DFT results

CoTe2 (No. 12), (110) face, 10.0-Å-thick slab by r²SCAN → computed bandgap 0.0 eV [expt.: bulk CoTe2 (Pnnm): band gap = 0 eV (a metal, no gap)]
Rb3K3Cd6As4P2 (C2/m) by LDA → computed bandgap 0.0 eV
Au2Y2Sr2SeS5 (No. 6) by M08-SO → computed bandgap 3.5 eV
Ta2ScYO8 (No. 3) by B3LYP → computed bandgap 6.1 eV
AgPd2W (No. 123), (110) face, 3.9-Å-thick slab by r²SCAN → computed bandgap 0.0 eV
Sb2SeTe2 (No. 2), two-dimensional (2D) nanosheet, 2 layers thick by HSE06+D3 → computed bandgap 0.8 eV [expt.: bulk Sb2SeTe2 (alloy, R-3m): band gap = 0.38 eV (4.2 K, infrared transmission)]
Pt2Co (No. 139), (100) face, 6.7-Å-thick slab by HISS → computed bandgap 0.0 eV
Zn3SSeTe (No. 44), (100) face, 10.1-Å-thick slab by HSE → computed bandgap 2.4 eV
Au2ScLuBa2Te6 (No. 12) by r²SCAN → computed bandgap 0.7 eV
WNbS2Te2 (No. 8), two-dimensional (2D) nanosheet, 2 layers thick by HSE06+D3(BJ) → computed bandgap 0.0 eV
SnCuPd4 (No. 12), (010) face, 4.3-Å-thick slab by SOGGA → computed bandgap 0.0 eV
HfTa2N (P4/nmm), (100) surface, 8.1 Å film by HSE → computed bandgap 0.0 eV
RuFeP4 (P2/m), (110) surface, 9.7 Å film by HSE → computed bandgap 0.2 eV
Mn4Ir2Rh4Pt2Al3Ga (Fmm2) by PBEsol+DMFT → computed bandgap 0.0 eV
GaI2 (C2) by r²SCAN → computed bandgap 2.8 eV
Zn2AgSc (No. 216), (110) face, 4.5-Å-thick slab by HSE → computed bandgap 0.0 eV